Compound & Symmetry & System & expt. & Theory & Remark & Result \\
\hline
InGa$_{4}$As$_{2}$Sb$_{3}$ & No. 160 & ε_[0001] = +0.75%, uniaxial & - & HSE06 hybrid DFT & - & volume 27.8 Å³/atom \\
Zn4S3Se & I4/mmm & - & - & DFT (PBEsol) & - & density of states within about 0.2 eV of the Fermi level 0.265 states/eV per atom \\
Zr2VB4 & Immm & +2.4% biaxial strain in the (001) plane & - & r2SCAN meta-GGA & - & density of states within about 0.2 eV of the Fermi level 0.481 states/eV per atom; energy relative to the unstrained cell 15.22 meV/atom; mean in-plane stress, positive in tension 8.891 GPa \\
M-type lutetium tantalate & - & under biaxial strain of -2.4% in the (001) plane & - & optB88-vdW & - & calculated smallest direct gap 4.050 eV \\
TiTaVC$_{2}$ & No. 5 & - & - & HSE12s & - & calculated band gap 0.00 eV \\
ordered Sc$_{0.5}$Al$_{0.5}$N & No. 129 & 3 GPa & - & HSE06 hybrid DFT & - & calculated band gap 1.26 eV \\
PdCuGa$_{4}$ & No. 123 & - & - & DFT (PBEsol) & - & formation energy -0.29 eV/atom \\
rock salt gallium(II) telluride & No. 225 & - & GaTe (C2/m): volume 29.94 Å³/atom (diffraction) & DFT (PBEsol) & - & volume 24.3 Å³/atom \\
YAuS$_{2}$ & No. 166 & - & - & PET-OMAD-S (machine-learned potential) & - & volume 25.9 Å³/atom \\
Hf$_{2}$CrN$_{3}$ & No. 71 & under biaxial strain of -1.5% in the (001) plane & - & r2SCAN meta-GGA & - & lattice constant a 3.078 Å; lattice constant b 4.413 Å; lattice constant c 9.467 Å; density 11.65 g/cm³; mean distance to the nearest neighbour 2.165 Å; shortest distance from Cr to its first shell of neighbours 2.169 Å \\
lithium indium telluride & No. 164 & 6 GPa & - & DFT-LDA & - & lowest optical phonon at the zone centre (negative if imaginary) 108.9 cm⁻¹ \\
ordered La$_{2}$Se$_{2.5}$S$_{0.5}$ & No. 6 & - & - & AM05 & doubtful: it includes the strain energy of another functional's geometry & formation energy -1.97 eV/atom \\
W3VC4 & Pmm2 & - & - & PET-OMat-S (machine-learned potential) & without LO-TO splitting & highest zone-center phonon frequency 776 cm-1 \\
Ti$_{2}$VZn & No. 123 & - & - & TM & - & density of states within about 0.2 eV of the Fermi level 1.431 states/eV per atom; mean Fermi velocity 2.375 10⁵ m/s \\
K$_{2}$SeI$_{4}$ & No. 139 & - & - & DFT (PBEsol) & - & calculated band gap 1.36 eV \\
ZnSnBi$_{2}$ & No. 122 & - & - & HSE06 hybrid DFT & - & formation energy 0.03 eV/atom \\
CdHg$_{2}$Zn$_{2}$Te$_{5}$ & No. 160 & - & - & HISS+SOC & - & volume 32.0 Å³/atom \\
LiTaOsSn & No. 216 & - & - & WC & - & calculated band gap 0.59 eV \\
Ca$_{2}$AuCu$_{3}$ & No. 8 & - & - & HSE06 hybrid DFT & doubtful: it includes the strain energy of another functional's geometry & formation energy -0.28 eV/atom \\
Na$_{2}$TaBiO$_{6}$ & No. 146 & under biaxial strain of +1.6% in the (10$\bar{1}$0) plane & - & r2SCAN meta-GGA & without LO-TO splitting & highest zone-center phonon frequency 806 cm-1 \\
Cu$_{2}$CaGeTe$_{4}$ & No. 121 & under biaxial strain of -2.4% in the (100) plane & - & HSE06 hybrid DFT & - & lowest optical phonon at the zone centre (negative if imaginary) 23.70 cm⁻¹ \\
Hf$_{5}$Cr & No. 65 & - & - & vdW-DF3-opt1 & - & volume 19.8 Å³/atom \\
rock salt zirconium mononitride & No. 225 & ε_[111] = +3%, uniaxial & ZrN (Fm-3m): plasma energy 8.07 eV (film, 295 K, Drude-Lorentz fit to published optical spectra), plasma energy 7.66 eV (film, 295 K, Drude-Lorentz fit to published optical spectra) & DFT (PBEsol) & - & density of states within about 0.2 eV of the Fermi level 0.327 states/eV per atom; mean Fermi velocity 9.924 10⁵ m/s; Drude plasma energy (mean over directions) 8.615 eV; Drude plasma energy (in the basal plane) 8.658 eV; Drude plasma energy (along c) 8.530 eV; resistivity times mean free path, ρλ (mean over directions) 6.923 10⁻¹⁶ Ω m² \\
MAX-phase Mo$_{2}$GaC & - & under biaxial strain of -1% in the (0001) plane & unstrained Mo2GaC (MAX phase, P63/mmc): a = 3.01, c = 13.18 Å; unstrained Mo2GaC (P63/mmc): density 8.79 g/cm³ (theoretical density from lattice parameters) & r2SCAN meta-GGA & - & lattice constant a 3.024 Å; lattice constant c 13.24 Å; density 8.667 g/cm³; mean distance to the nearest neighbour 2.271 Å; shortest distance from Ga to its first shell of neighbours 2.749 Å; longest distance from Ga to its first shell of neighbours 3.024 Å \\
YScAg & No. 107 & - & - & DFT (PBEsol) & - & elastic constant C13 56.23 GPa; elastic constant C33 81.64 GPa; elastic constant C44 40.46 GPa; Drude plasma energy (mean over directions) 2.866 eV; Drude plasma energy (in the basal plane) 3.209 eV; Drude plasma energy (along c) 2.013 eV \\
B2 PdCu & Pm-3m & - & - & DFT (PBEsol) & - & density of states within about 0.2 eV of the Fermi level 0.994 states/eV per atom; mean Fermi velocity 3.098 10⁵ m/s \\
IrPt & No. 141 & - & - & HSE03 & - & calculated band gap 0.00 eV \\
Mg$_{2}$Cd$_{2}$ZnTe$_{5}$ & No. 160 & - & - & r2SCAN meta-GGA & - & volume 33.3 Å³/atom \\
Cs$_{2}$P$_{2}$SO$_{5}$ & No. 44 & - & - & r2SCAN meta-GGA & without LO-TO splitting & highest zone-center phonon frequency 1255 cm-1 \\
CaV$_{2}$PdO$_{8}$ & No. 147 & - & - & DFT (PBEsol) & - & shear modulus (Hill average) 21.27 GPa; Young's modulus (Hill average) 53.95 GPa; elastic constant C11 64.40 GPa; elastic constant C12 1.85 GPa; elastic constant C13 46.08 GPa \\
YScAgIn & No. 216 & - & - & DFT (PBEsol) & - & elastic Debye temperature 252.4 K \\
TaAg & No. 123 & - & - & DFT (PBEsol) & - & density of states within about 0.2 eV of the Fermi level 0.914 states/eV per atom; mean Fermi velocity 5.536 10⁵ m/s; Drude plasma energy (mean over directions) 7.306 eV; Drude plasma energy (in the basal plane) 8.139 eV; Drude plasma energy (along c) 5.259 eV; resistivity times mean free path, ρλ (mean over directions) 6.027 10⁻¹⁶ Ω m² \\